Q: What does WC give for SbGaAl₂N₄ (Pm) (remark: doubtful: it includes the strain energy of another functional's geometry)?
A: The E_form is -0.52 eV per atom.

Task: estimate the PBEsol result for chalcopyrite CdSiAs2 (I-42d).
Answer: CBM effective mass 0.05 m_e

Q: What does PBE+U give for Tl2NiSi2O6 (Fdd2)?
A: The E_form is -2.23 eV per atom.

Task: estimate the PET-OMat-S (machine-learned potential) result for Au₃Cd (Pm3̄m) (remark: without LO-TO splitting).
Answer: highest-frequency Γ mode without LO–TO splitting 133 cm⁻¹

When Ga3AlN4 (alloy, P63mc) is measured, the band gap is 3.95 eV (film, 106 nm, 300 K, spectroscopic ellipsometry).
Q: What does HSE06@PBE give for Ga3AlN4 (Pm) (-3% biaxial strain in the (001) plane)?
A: The calculated minimum direct band gap is 3.966 eV.

Q: What does PBEsol give for Mg₂Cd₂Te₃Se (C2) (-0.5% isotropic strain within the (001) plane)?
A: The cell length a is 14.13 angstrom, the lattice parameter b is 6.313 angstrom, the lattice constant c is 6.383 angstrom, the ρ is 4.789 g cm⁻³, the average nearest-neighbor distance ⟨d_NN⟩ is 2.674 angstrom and the minimum distance from Se to its nearest neighbors is 2.575 angstrom.

Q: What does SevenNet-0 (machine-learned potential) give for WMnZnAl₉ (P6̄m2)?
A: The lowest optical-branch frequency at the BZ center (negative for an imaginary mode) is -46.15 cm⁻¹.

Task: estimate the WC result for RbKS₃ (Cmc2₁) ([001] axis strained uniaxially by +3%).
Answer: calculated minimum direct band gap 1.324 eV

Task: estimate the r2SCAN result for Cr2Sb2Ga2O9 (Pbam).
Answer: magnetic moment 0.00 μB per atom

Task: estimate the PBE result for Pt₃PdSi₄ (Pm) (-2.4% isotropic strain within the (001) plane).
Answer: electronic DOS in a window of about ±0.2 eV centered on the Fermi energy 0.258 states/eV per atom, strain energy per atom 14.23 meV per atom and mean in-plane stress σ_∥ (positive = tensile) -6.359 GPa

Task: estimate the PBEsol result for La₂MnSnO₆ (C2/m) ([100] axis strained uniaxially by -1%).
Answer: volume per atom 13.2 Å³ per atom

Q: What does PBEsol give for MgZnO2 (Cm) (+1.5% biaxial strain in the (001) plane)?
A: The hole conductivity effective mass (directional harmonic mean) is 0.835 m_e, the strain energy per atom is 2.812 meV per atom and the mean in-plane stress σ_∥ (positive = tensile) is 2.610 GPa.